ScAg5As in P4/mmm (+2% biaxial strain in the (001) plane) was studied in PBEsol, where its atomic volume equals 18.8 Å^3/atom. Fe1 Hf1 Mn1 Sn2 in I4̄m2 was studied in PBEsol, where its net spin moment equals 1.04 μ_B/atom. NbSnS2Se2 in C2/m (+3% shear strain between [010] and [001]) was studied in r²SCAN+D3(BJ), where its mean nearest-neighbour (NN) spacing equals 2.554 Å, its d_min(Nb–first shell) equals 2.487 Å and its maximum first-shell bond length around niobium equals 2.606 Å. Within N12, Ca3 O1 Si1 in Imma (remark: doubtful: it includes the strain energy of another functional's geometry) is found to have an E_f of -1.38 eV per atom. Ti7Bi in I4/mmm was studied in PBEsol, where its density of electronic states g(E) within roughly 0.2 eV on either side of the Fermi level equals 1.361 states/eV per atom. Within MACE-MPA-0 (machine-learned potential), Fe5 Ta4 V1 in P4/mmm is found to have a bulk modulus B0 of 193 GPa. B2Al2AsSb3 in Fmm2 was studied in r²SCAN, where its density equals 4.830 g/cm^3, its mean nearest-neighbour (NN) spacing equals 2.313 Å, its lattice constant a equals 7.816 Å, its unit cell dimension b equals 7.867 Å, its lattice parameter c equals 11.54 Å and its B-site bond length averaged over the 4 nearest neighbours equals 2.320 Å. Within PBEsol+DMFT, CrV2WN4 in P-6m2 (P-6m2 order with 18% unlike pairs) is found to have a largest local d moment surviving at long times in the paramagnet of 0.556 Bohr magnetons, a largest instantaneous d-shell magnetic moment of 1.989 Bohr magnetons and a quasiparticle mass renormalization of 1.345. Within PBEsol, Ir1 Mn2 O4 in Cmmm is found to have a net spin moment of 1.25 μ_B/atom. Within r²SCAN, Co1 Si2 Ta5 in P4̄m2 (at the lattice parameters of V₅CoSi₂) is found to have a mean nearest-neighbour (NN) spacing of 2.364 Å and a Ta-site bond length averaged over the 14 nearest neighbours of 2.681 Å. Cd1 O2 Se2 Sr2 Zn1 in P3m1 was studied in vdW-DF-cx, where its calculated Eg equals 1.52 eV. Within optPBE-vdW, Al1 Cl6 Ni1 in C2/m (biaxially strained by +4.5% in the (100) plane) is found to have a density of electronic states g(E) within roughly 0.4 eV on either side of the Fermi level of 0.334 states/eV per atom, an electron spin polarization in an energy window around EF of 79.49 % and a largest local magnetic moment (spin contribution) of 0.688 Bohr magnetons. Within SevenNet-0 (machine-learned potential), As1 Ca2 O6 Sc1 in Fm3̄m is found to have a bulk modulus B0 of 177 GPa. Within PBEsol, Cd3 S1 Te2 in Imm2 (biaxially strained by -1% in the (001) plane) is found to have an average electron effective mass of 0.07 m_e. Within LDA, C₄H₈N₁₀O₈ in P1̄ is found to have a calculated minimum direct energy gap of 2.485 eV. As3 Mg4 Rb1 in P4/mmm was studied in HSE06, where its calculated minimum direct energy gap equals 1.949 eV and its hole conductivity effective mass (directional harmonic mean) equals 0.709 m_e. Ca1 Ge1 Te2 in Imma was studied in HSE06, where its calculated Eg equals 1.19 eV. Zr6AuBi2 in P-62m was studied in vdW-DF-cx, where its E_f equals -0.40 eV per atom. Within r²SCAN+D3(BJ), W2SnS6 in P3m1 (-2% biaxial strain in the (0001) plane) is found to have a strain-induced change in total energy of 14.30 meV per atom and an average in-plane stress (tensile positive) of -6.025 GPa. Within PET-OMat-S (machine-learned potential), Nb3 W5 in Im3̄m (biaxially strained by -1.2% in the (001) plane) is found to have an atomic volume of 16.6 Å^3/atom. rhombohedral Se in R3̄ (under 3 GPa pressure) was studied in PET-OMat-S+D3(BJ) (machine-learned potential), where its atomic volume equals 23.1 Å^3/atom. Experiment gives Se (R-3) at ambient pressure a volume of 27.51 Å³/atom (diffraction). Within r²SCAN, C₆H₁₈Cr₂N₁₂ in R3̄ (+1.6% [11̄00] uniaxial strain) is found to have a net spin moment of 0.16 μ_B/atom. S2 Se4 V2 W1 in P3m1 was studied in PBEsol+DMFT, where its largest local d moment surviving at long times in the paramagnet equals 0.552 Bohr magnetons, its largest instantaneous d-shell magnetic moment equals 1.862 Bohr magnetons and its quasiparticle mass renormalization equals 1.566. Cu1 Li1 S1 in Cmcm was studied in PBEsol, where its atomic volume equals 14.3 Å^3/atom. Within PBEsol, orthorhombic MgSiN₂ in Pna2₁ is found to have an atomic volume of 10.7 Å^3/atom. Hg4 S1 Se1 Te2 in C2 was studied in HSE06 (remark: doubtful: it includes the strain energy of another functional's geometry), where its total-energy difference E − E(ordered I4̄2m) equals -10.05 meV per atom. P1 Si1 Zr3 in Cmcm was studied in HSEsol, where its atomic volume equals 19.2 Å^3/atom. Within r²SCAN, NiCo2S4 in Fd-3m (-3% biaxial strain in the (001) plane) (remark: doubtful) is found to have a strain-induced change in total energy of 20.82 meV per atom. Within PET-OMat-S (machine-learned potential), B2 Co3 Ni1 in Fmm2 is found to have a lowest zone-center optical phonon frequency (negative if imaginary) of 149.0 cm⁻¹. As3 Ga5 In3 Sb5 in Pmm2 was studied in PBEsol, where its E_f equals -0.13 eV per atom. Within PET-OMat-S (machine-learned potential), Ag1 Br7 K2 in I4/mmm is found to have an E_f of -0.89 eV per atom. Within HSEsol, Bi-IV in Cmce (-2% uniaxial strain along [010]) (remark: doubtful) is found to have a strain-induced change in total energy of 1.890 meV per atom.